Computed values

We ran PBE on tetrataenite (FeNi) (+1% biaxial strain in the (001) plane, other dimensions held) and found that its net magnetic moment μ is 1.65 μB per atom. Experiment gives unstrained Fe0.5Ni0.5 (alloy, Fm-3m) a saturation moment per atom of 1.65 μB (magnetisation).
We ran PBEsol on L21 GeMnNi2 (at 10 GPa) and found that its net magnetic moment μ is 0.91 μB per atom.
We ran r2SCAN on Ca4MnO6 (#167) and found that its net magnetic moment μ is 0.00 μB per atom.
When a sheet of FeI2 (+2.4% biaxial strain in its plane) is calculated with r2SCAN, the net magnetic moment μ is 1.33 μB per atom.
We ran PBE on an atomically thin sheet of vanadium(IV) sulfide (remark: doubtful) and found that its net magnetic moment μ is 0.17 μB per atom.
When CoCu (#156) (+1% biaxial strain in the (0001) plane) is calculated with AM05, the net magnetic moment μ is 0.81 μB per atom.
We ran PBEsol on Co3MnPt2 (#123) and found that its net magnetic moment μ is 1.13 μB per atom.
We ran PBE on CoLa2NiSe6 (#148) (+4.5% shear strain between [1-100] and [0001]) and found that its net magnetic moment μ is 0.07 μB per atom.
When nickel hexathiohypodiphosphate (#12) (+0.5% uniaxial strain along [100]) is calculated with PBE+D3(BJ), the net magnetic moment μ is 0.00 μB per atom.
When O3VY (#194) is calculated with r2SCAN, the net magnetic moment μ is 0.40 μB per atom.
We ran r2SCAN on B2MnNi3O8 (#26) and found that its net magnetic moment μ is 0.64 μB per atom.
When AuCrO2 (#166) (at 10 GPa) is calculated with r2SCAN, the net magnetic moment μ is 0.75 μB per atom.
We ran r2SCAN on ordered Sr0.5Ca0.5RuO3 (#123) (at 8 GPa) (remark: doubtful) and found that its net magnetic moment μ is 0.40 μB per atom.
We ran PBE+U on C3CrEu3 (#176) and found that its net magnetic moment μ is 3.02 μB per atom.
We ran LAK on Ca2CoAg (P4/mmm) (+2% biaxial strain in the (001) plane) and found that its net magnetic moment μ is 0.16 μB per atom.
We ran r2SCAN on Hf2O8TaTi (#25) and found that its net magnetic moment μ is 0.08 μB per atom.